Calculated properties

| formula | space group | system | measured | method | result |
|---|---|---|---|---|---|
| BaCaSb4 | Pm | neutral Ca-on-Sb antisite (site 1 of 4), 24-atom cell | - | GGA-PBEsol | mean outward shift of the defect site's first shell of neighbours 0.022 Å; largest shift of a host atom 0.295 Å |
| ScAlO3 | R3c | (11-20) surface, 10.2 Å film | - | GGA-PBE | ionization potential 6.68 eV |
| wolframite-type ScNbO4 | P2/c | (001) surface, 10.1 Å film | - | r²SCAN | ionization potential 7.02 eV |
| hexagonal NbSi<sub>2</sub> | - | - | volume = 14.60 Å³/atom (diffraction) | GGA-PBEsol | volume 14.4 Å³ per atom |
| ordered Hf<sub>0.5</sub>Zr<sub>0.5</sub>SSe | P2/m | - | - | GLLB-SC | mean electron mass 0.48 electron masses |
| LaNi<sub>2</sub>SnSi | I4mm | substitutional As impurity at the Si site (As<sub>Si</sub>), 1 in 5 | - | r²SCAN+rVV10 | substitution energy -0.51 eV |
| NbSiC<sub>2</sub> | P3m1 | substitutional N impurity at the C site (N<sub>C</sub>) (site 1 of 6), 1 in 18 | - | PET-MAD-S 1.6 (machine-learned potential) | substitution energy -1.13 eV |
| AlP | Pa-3 | neutral Al vacancy (V<sub>Al</sub>), 32-atom cell | - | r²SCAN | mean outward shift of the defect site's first shell of neighbours 0.133 Å; largest shift of a host atom 0.542 Å |
| monoclinic ZnWO<sub>4</sub> | - | neutral W vacancy (V<sub>W</sub>), 24-atom cell | - | GGA-PBEsol | mean outward shift of the defect site's first shell of neighbours 0.188 Å; largest shift of a host atom 0.385 Å |
| In2Ga2AlAs5 | R3m | neutral As-on-Ga antisite (site 2 of 2), 40-atom cell, from the pure elements | - | PET-OMat-S (machine-learned potential) | defect formation energy 1.59 eV |
| TiSi | Cmmm | (100) surface plane, 7.2 Å film | - | GGA-PBE | work function 3.96 eV |
| hcp Rh | - | (10-11) surface plane, 8.2 Å film | - | PET-OMat-S (machine-learned potential) | surface energy 2.11 J/m² |
| Mn<sub>2</sub>FeCo<sub>2</sub>Ni<sub>7</sub> | Pm | - | - | MACE-MPA-0 (machine-learned potential) | volume 11.3 Å³ per atom |
| In4Sb3As | P-43m | neutral As-on-Sb antisite, 32-atom cell | - | GGA-PBE | calculated gap between filled and empty levels 0.000 eV |
| MoN | P63/mmc | neutral Mo vacancy (site 1 of 2), 32-atom cell, Mo-rich | - | GGA-PBEsol | defect formation energy 1.47 eV |
| ordered TiGe<sub>0.5</sub>Si<sub>1.5</sub> | C2 | (100) surface plane, 8.5 Å film | - | GGA-PBE | mean distance to the nearest neighbour 2.557 Å; distance between the film's outermost nuclei 6.582 Å; shortest distance between two atoms 2.506 Å |
| Si<sub>4</sub>C<sub>3</sub>Ge | Amm2 | substitutional P impurity at the Ge site (P<sub>Ge</sub>), 1 in 4 | - | PET-OMAD-S (machine-learned potential) | substitution energy -1.54 eV |
| ordered Sn<sub>0.5</sub>Ge<sub>0.5</sub>Sb<sub>2</sub>Te<sub>4</sub> | - | ultrathin sheet | - | SCAN | calculated widest gap near the Fermi level 0.254 eV; calculated gap between filled and empty levels 0.254 eV |
| Ta<sub>6</sub>CN<sub>5</sub> | Amm2 | (010) surface plane, 13.7 Å film | - | r²SCAN | density of states within about 0.2 eV of the Fermi level 0.249 states/eV per atom |
| Mn3Ge | P63/mmc | - | a = 5.36, c = 4.32 Å (hexagonal DO19) | GGA-PBEsol | lattice constant a 5.098 Å; lattice constant c 4.114 Å; density 8.517 g/cm³; mean distance to the nearest neighbour 2.485 Å; shortest distance between two atoms 2.464 Å |
| Fe2CoNi | P4/mmm | (110) surface, 4.1 Å film | - | GGA-PBE | work function 4.75 eV |
| CsRbH2 | R-3m | neutral Rb-on-Cs antisite, 28-atom cell | - | LDA | calculated widest gap near the Fermi level 2.048 eV; calculated gap between filled and empty levels 2.048 eV |
| alpha-Ga | - | (010) surface plane, 11.5 Å film | Ga (Cmce): mean surface energy = 0.77 J/m² (293 K) | PET-OMat-S (machine-learned potential) | surface energy 0.70 J/m² |
| Mo<sub>2</sub>Re | Fmmm | - | - | revPBE | density of states within about 0.2 eV of the Fermi level 0.876 states/eV per atom; mean Fermi velocity 6.544 10⁵ m/s |
| InTe | C2/m | (110) surface plane, 8.3 Å film | bulk InTe (I4/mcm): band gap = 0.22 eV (polycrystal, optical absorption) | WC | calculated smallest direct gap 0.826 eV |
| LaPdRuSn<sub>2</sub> | I-4m2 | (100) surface plane, 6.7 Å film | - | GGA-PBE | mean distance to the nearest neighbour 2.694 Å; distance between the film's outermost nuclei 5.247 Å; shortest distance between two atoms 2.551 Å |
| ordered Hf<sub>0.2</sub>Zr<sub>0.8</sub>Se<sub>2</sub> | R-3m | neutral Se vacancy (V<sub>Se</sub>) (site 5 of 5), 45-atom cell | - | GGA-PBEsol | density of states within about 0.4 eV of the Fermi level 0.371 states/eV per atom |
| CaZrS<sub>3</sub> | Pnma | - | - | GGA-PBEsol | volume 20.9 Å³ per atom |
| MgZn3O4 | P3m1 | (11-20) surface, 6.5 Å film | - | SevenNet-l3i5 (machine-learned potential) | surface energy 0.99 J/m² |
| FeB-type ZrSi | - | (010) surface plane, 7.6 Å film | - | PET-MAD-S 1.6 (machine-learned potential) | surface energy 1.98 J/m² |
| HfSnSiGeO<sub>8</sub> | I-4m2 | - | - | HSE06@PBE | calculated band gap 4.09 eV |
| ordered Sb<sub>2</sub>Se<sub>1.5</sub>S<sub>0.5</sub>Te | Pm | - | - | LDA | volume 27.5 Å³ per atom |